DFT results

HSE06@PBE gives B2O3-I (+3% uniaxial strain along [0001], other dimensions held) a theoretical band gap Eg of 8.46 eV. In experiments on unstrained B2O3 (α, hexagonal, P3121), the band gap is 9.0 eV.
WC predicts that Na2CdSiSe4 [I-42m] has a theoretical band gap Eg of 1.03 eV.
HSE06+D3(BJ) gives C7H5F2NO [P2_1] a theoretical band gap Eg of 4.88 eV.
DD-RSH-CAM gives LiBrI6 [R-3m] a theoretical band gap Eg of 2.15 eV.
MS0 predicts that a sheet of Sn2NbS6 has a theoretical band gap Eg of 0.00 eV.
MS0 predicts that NiFe3O6 [Cmmm] (remark: not the ground state) has a theoretical band gap Eg of 0.00 eV.
r2SCAN+D3(BJ) predicts that C6I6 [P21/c] has a theoretical band gap Eg of 1.30 eV.
revM06 gives SrNbNO2 [Ima2] a theoretical band gap Eg of 4.60 eV. When SrNbNO2 (alloy, I4/mcm) is measured, the band gap is 1.9 eV (optical absorption edge).
DFT-HSE06 gives UCdO4 [R-3m] (+3% biaxial strain in the (0001) plane) a theoretical band gap Eg of 3.53 eV.
TASK predicts that TaIr3Al2 [P4/mmm] has a theoretical band gap Eg of 0.00 eV.
DFT-PBEsol predicts that Ir5CoAl4 [P4/mmm] (+1% biaxial strain in the (001) plane) has a theoretical band gap Eg of 0.00 eV.
HSE06@PBE predicts that Rb3SbBr6 [Fm-3m] has a theoretical band gap Eg of 3.59 eV.
r2SCAN+D3(BJ) gives VTiMoS6 [P3m1] (on the lattice of WTiMoS6) a theoretical band gap Eg of 0.00 eV.
PBEsol+DMFT gives alpha-MoTe2 a theoretical band gap Eg of 0.78 eV. In experiments on it, the band gap is 1.0 eV (indirect, bulk).
WC gives NiBi2O6 [P4_2/mnm] (no spin) a theoretical band gap Eg of 0.00 eV.
sX-LDA gives ScPd2Sb [Fm-3m] a theoretical band gap Eg of 0.00 eV.
SCAN predicts that RaIrNiSe6 [P-6m2] has a theoretical band gap Eg of 0.00 eV.
DFT-HSE06 predicts that BaSc2B2O7 [Cmcm] has a theoretical band gap Eg of 6.47 eV.
DSH gives CdAl2O4 [Imma] (+1.5% biaxial strain in the (001) plane) a theoretical band gap Eg of 5.20 eV.
DFT-HSE06 predicts that Ruddlesden–Popper Sr3V2O7 [I4/mmm] (remark: doubtful: the run may have ended in a false, metastable or unconverged electronic or spin state) has a theoretical band gap Eg of 0.00 eV.
HISS predicts that Mg2CdY3Cu3 [Amm2] has a theoretical band gap Eg of 0.00 eV.
DFT-PBEsol predicts that WVS2Te2 [P-6m2] (no spin) has a theoretical band gap Eg of 0.00 eV.
DFT-PBEsol gives PdPt [Cmmm] a theoretical band gap Eg of 0.00 eV.
r2SCAN-L gives Ti3MoGa2 [Cmmm] a theoretical band gap Eg of 0.00 eV.